Formula & Symmetry & Case & Theory & Remark & Result & observed \\
\hline
Co3Pd5Ni2 & P3m1 & +1.5% uniaxial strain along [11-20] & DFT (PBE) & - & density of states N(E) averaged over approximately EF ± 0.2 eV 1.363 states/eV per atom; near-EF spin polarization -68.05 %; largest local magnetic moment (spin contribution) 2.018 μB; E_strain 1.656 meV per atom; uniaxial stress (tension positive) 2.535 GPa & - \\
ordered MoS1.5Se0.5 & P21/m & uniaxially strained by +0.5% along [010] & optB88-vdW & - & calculated Eg (direct) 1.356 eV & - \\
CdIBr & P4/nmm & - & PET-OMat-S (machine-learned potential) & - & formation energy from the elements -0.5 eV/atom & - \\
In2AlP3 & P3m1 & +2% biaxial strain in the (11-20) plane & GW (G0W0@PBE) & - & calculated Eg (direct) 1.313 eV & - \\
CoNiCu2 & Imm2 & +3% uniaxial strain along [001], other dimensions held & DFT (PBE) & - & net magnetization 0.5 μB per atom & - \\
rock salt PbTe & Fm-3m & - & DFT (PBEsol) & - & bulk modulus K 45 GPa & bulk modulus = 41.1 GPa (NaCl type, single crystal, 298 K, ultrasonic) \\
RuO2 & P42/mnm & -2.4% biaxial strain in the (001) plane & DFT (PBEsol) & - & mean atomic volume 10 Å^3/atom & unstrained RuO2 (P42/mnm): volume = 10.45 Å³/atom (diffraction) \\
δ-TaN & - & - & r2SCAN meta-GGA & - & density of states at the Fermi level 0.408 states/eV per atom; avg. Fermi velocity vF 9.711 10⁵ m/s & - \\
ScAl5WO12 & P1 & - & DFT (PBE) & doubtful & harmonic mean of the directional hole effective masses 1.471 m0 & - \\
Fe3IrPt3Ni5 & Pmmm & - & MACE-MPA-0 (machine-learned potential) & - & bulk modulus K 221 GPa & - \\
V5C2N3 & R-3m & at 8 GPa & DFT-LDA & - & mean atomic volume 8 Å^3/atom & - \\
ordered SnSe0.5Te1.5 & P3m1 & - & LAK & - & density of states N(E) averaged over approximately EF ± 0.2 eV 0.476 states/eV per atom & - \\
CrWN2 & Pmm2 & uniaxially strained by -1% along [010] & revPBE & - & calculated bandgap energy 0.0 eV & - \\
orthorhombic PdSe2 & - & - & rVV10 & - & density of states N(E) averaged over approximately EF ± 0.4 eV 0.595 states/eV per atom & - \\
SnWO5 & Pc & - & PET-MAD-S 1.6 (machine-learned potential) & - & bulk modulus K 93 GPa & - \\
Cs2PbSnBr6 & P4/mmm & +3.6% [100] uniaxial strain, lateral dimensions fixed & CHGNet 0.3.0 (machine-learned potential) & - & E_strain 3.778 meV per atom; uniaxial stress (tension positive) 0.706 GPa & - \\